Calculated properties

| crystal | space group | system | theory | remark | result | measured |
|---|---|---|---|---|---|---|
| GaAlN2 | Cm, No. 8 | - | PBEsol | - | reciprocal of the direction-averaged inverse hole effective mass 0.574 m_0 | - |
| W2MoHfSi5 | Cm, No. 8 | - | PET-MAD-S 1.6 (machine-learned potential) | - | volume per atom 15 Å3/atom | - |
| AgCuBr2 | P3m1, No. 156 | - | SevenNet-l3i5+D3(BJ) (machine-learned potential) | without LO-TO splitting | highest optical phonon frequency at Γ 184 cm-1 | - |
| Bi2PbSnO6 | P4/mmm, No. 123 | - | PBEsol | - | volume per atom 15 Å3/atom | - |
| Sc3InN4 | I4/mmm, No. 139 | - | PET-MAD-S 1.6 (machine-learned potential) | - | volume per atom 12 Å3/atom | - |
| VCrMo2N4 | P-3m1, No. 164 | (0001) in-plane biaxial strain of -3.6% | PBE | doubtful | lattice parameter a 2.704 Å; cell parameter along the c axis 11.09 Å; D_calc 8.294 g cm⁻³; mean distance to the closest neighbouring atom 2.057 Å; shortest N nearest-neighbour distance 2.016 Å; longest N bond length in the first coordination shell 2.156 Å | - |
| Ga4TeSe3 | P3m1, No. 156 | (0001) in-plane biaxial strain of +0.5% | PBE+D3(BJ) | - | CBM effective mass 0.08 m_0 | - |
| NbW3O8 | P2/m, No. 10 | - | PBE | - | volume per atom 11 Å3/atom | - |
| V2PAsS6 | Cm, No. 8 | - | WC | - | mean density of states in a window of roughly ±0.2 eV centred on E_F 0.514 states/eV per atom; spin polarisation of the electronic states near the Fermi level 99.84 %; largest local magnetic moment (spin contribution) 1.958 Bohr magnetons | - |
| WMo7N8 | P2/m, No. 10 | +1% uniaxial strain parallel to [100] | PBE | - | volume per atom 10 Å3/atom | - |
| CSi2 | P-3m1, No. 164 | +0.75% uniaxial strain parallel to [11-20] | PBEsol | - | mean density of states in a window of roughly ±0.2 eV centred on E_F 0.209 states/eV per atom; E_strained − E_unstrained 0.251 meV atom⁻¹; uniaxial stress σ (positive in tension) 1.287 GPa | - |
| ScLuBiAlO6 | R3 | - | SevenNet-l3i5 (machine-learned potential) | - | K_0 144 GPa | - |
| B3 MgO | - | - | PBE | - | ΔE_f -2.6 eV per atom | MgO (rock salt, Fm-3m): formation enthalpy = -143.9 kcal/mol |
| Ge4SSe2Te | Pm, No. 6 | +2% biaxial (001) strain at constant perpendicular cell length | PBEsol | - | CBM effective mass 0.22 m_0 | - |
| zinc-blende AlAs | F-43m, No. 216 | - | GW (G0W0 from LDA) | - | theoretical energy gap 1.9 eV | band gap = 2.16 eV |
| BaSrZr2O6 | Amm2, No. 38 | -1.2% uniaxial strain parallel to [001] | PBEsol | - | theoretical lowest direct bandgap 3.472 eV | - |
| GeSSe | P3m1 | - | PET-MAD-S 1.6+D3(BJ) (machine-learned potential) | - | second-order elastic constant C44 8.40 GPa | - |
| Ti2SeS | Pmm2, No. 25 | (010) in-plane biaxial strain of +3.6% | GFN1-xTB (tight binding) | - | volume per atom 18 Å3/atom | - |
| ZrHf2S4Se2 | P3m1, No. 156 | (0001) in-plane biaxial strain of -0.5% | PET-MAD-S 1.6+D3(BJ) (machine-learned potential) | - | volume per atom 23 Å3/atom | - |
| LaH2F | P6/mmm, No. 191 | - | GW (G0W0 from PBE) | doubtful: the step to a band edge, which was taken from another method's bands, may not hold here | theoretical energy gap 3.6 eV | - |
| In3GaP4 | P-4m2 | -1.6% biaxial strain in the (001) plane | PBE+D3 | - | theoretical lowest direct bandgap 0.736 eV | In0.75Ga0.25P (P63mc): band gap = 1.6 eV (nanostructure, 10 K, photoluminescence assigned to band-to-band emission) |
| rutile GeO2 | - | +1% uniaxial strain parallel to [001] | PBEsol | - | volume per atom 9 Å3/atom | unstrained GeO2 (P42/mnm): volume = 9.22 Å³/atom (diffraction) |
| HfSSe | P3m1 | - | PBE+D3(BJ) | - | theoretical lowest direct bandgap 1.573 eV | - |
| W2Mo2Ru3Rh | Pm, No. 6 | - | PET-OMat-S (machine-learned potential) | - | K_0 260 GPa | - |
| TlBiSe2 | R-3m, No. 166 | - | r²SCAN | - | volume per atom 30 Å3/atom | - |
| InAuNiSn | P3m1, No. 156 | - | MACE-MPA-0 (machine-learned potential) | without LO-TO splitting | highest optical phonon frequency at Γ 196 cm-1 | - |
| SnSi2O6 | C2, No. 5 | - | HSE06@PBE | - | theoretical lowest direct bandgap 5.581 eV | - |
| KLiBi2O6 | R32, No. 155 | under 3 GPa | PBE0@PBE | - | theoretical lowest direct bandgap 1.653 eV | - |
| reidite (ZrSiO4) | - | - | GW (G0W0 from PBE) | - | theoretical energy gap 6.2 eV | ZrSiO4 (I41/amd): band gap = 7.1 eV (estimate from synchrotron-excited luminescence spectra) |
| ZrPtSi | F-43m, No. 216 | - | r²SCAN | - | volume per atom 19 Å3/atom | ZrPtSi (Pnma): volume = 16.17 Å³/atom (295 K, diffraction) |
| IrO2 | P42/mnm | - | revTPSS | - | mean density of states in a window of roughly ±0.2 eV centred on E_F 0.467 states/eV per atom | - |
| W2CrO9 | Cmmm, No. 65 | - | r²SCAN | - | volume per atom 14 Å3/atom | - |